First-principles data

## copper gold oxide (CuAuO2) in P6_3/mmc, No. 194, (10-10) facet, d_slab = 12.9 Å
r²SCAN+D4 results
net magnetic moment: 0.36 μB per atom

## σ-Ni2P2O7(010) in P2_1/c, No. 14, d_slab = 14.7 Å
HISS results
remark: not the ground state
net magnetic moment: 0.36 μB per atom

## Ru-Rh-Co compound Ru2Rh2Co3 in R3m, No. 160, (11-20) facet, d_slab = 5.2 Å
r2SCAN results
remark: doubtful
net magnetic moment: 1.04 μB per atom

## HfNb2Si2, (100) film, about 10 Å thick (on the ordered crystal's own axes), with Ti for the outermost Nb
PBEsol results
net magnetic moment: 0.08 μB per atom

## manganese iron germanide (MnFe2Ge) in Fm-3m, No. 225
HSE06 results
net magnetic moment: 2.03 μB per atom
measured: MnFe2Ge (alloy, P63/mmc): saturation moment per atom 1.375 μB (saturation magnetization)

## titanium ruthenium iron germanide (TiRuFeGe) in F-43m, No. 216, (110) facet, d_slab = 6.2 Å
PBEsol results
net magnetic moment: 0.20 μB per atom

## Ti-Cr-Ir compound Ti2CrIr in Fm-3m, No. 225, (110) facet, d_slab = 4.3 Å
r2SCAN results
net magnetic moment: 0.89 μB per atom

## Cr1 Cu1 F4 Mn2 O4 in Immm, No. 71
r²SCAN+rVV10 results
net magnetic moment: 0.92 μB per atom

## LiPrO2 in P21/c
HLE17 results
net magnetic moment: 0.50 μB per atom

## MnRu5 in P2/m
PBEsol results
net magnetic moment: 0.20 μB per atom

## lutetium scandium iridium oxide (Lu4Sc2IrO12) in P1, No. 1
PBEsol results
net magnetic moment: 0.16 μB per atom

## Gd-Pd-Al compound GdPdAl, (10-10)-cut slab, t ≈ 12 Å, outermost Gd atoms replaced with Sc
HSE06 results
net magnetic moment: 1.63 μB per atom

## Ti-Zn-Al compound Ti5Zn4Al in P4/mmm, No. 123, (101) facet, d_slab = 8.3 Å
r2SCAN results
net magnetic moment: 0.63 μB per atom

## V-Fe-Ga compound VFeGa, (110)-cut slab, t ≈ 10 Å, outermost Ga atoms replaced with Al
PBEsol results
net magnetic moment: 0.13 μB per atom

## Mn1 Sb1 Te1 in P3m1, No. 156, 2D sheet, 3 monolayers
rVV10 results
net magnetic moment: 0.92 μB per atom

## FeRh4Si2 in R-3m, (10-11) surface, 10.4 Å film
PBEsol results
net magnetic moment: 0.60 μB per atom